Computed values

stannite Cu2CdSiTe4 (I-42m), (001) surface; HSE06, as a correction to r²SCAN+rVV10; ionisation energy by HSE06 4.94 eV; electron affinity by HSE06 3.52 eV
Mg4Rh7As6 (Im-3m), (211) surface; DFT (r2SCAN); surface energy 1.2 J/m²
Ta2NbB4 (Immm); DFT (r2SCAN); net moment 0.0 μB per atom
spinel MgSc2Se4 (Fd-3m), interstitial H; the study of a defect (r²SCAN+rVV10, against HSE06's band edges); defect's formation energy in mid-gap, under the growth that favours it 1.64 eV
tristrontium aluminate (I4/mmm), (100) surface; HSE06, as a correction to r²SCAN; ionisation energy by HSE06 4.67 eV; electron affinity by HSE06 0.99 eV
Ga4La3Ge4 (P2/m), (10-4) surface; r²SCAN+rVV10; surface energy 1.0 J/m²
BaBiSe3 (P212121); hybrid DFT (HSE06); calculated band gap 1.2 eV [measured: band gap 0.9 eV (orthorhombic BaBiSe3 type, powder, 300 K, diffuse reflectance)]
Ag3SrAs2 (R-3m); DFT (r2SCAN); volume 25 Å³ per atom
AgCu3 (P4/nmm); BEEF-vdW; net moment 0.0 μB per atom
Cu2CdGeTe4 (I-42m), (102) surface; DFT (r2SCAN); surface energy 0.4 J/m²
Ga3Zr10Sb3 (P-62m); r²SCAN+rVV10; shear modulus 66 GPa; Young's modulus 167 GPa
PtCo7 (Fm-3m), (331) surface; DFT-PBEsol; surface energy 2.7 J/m²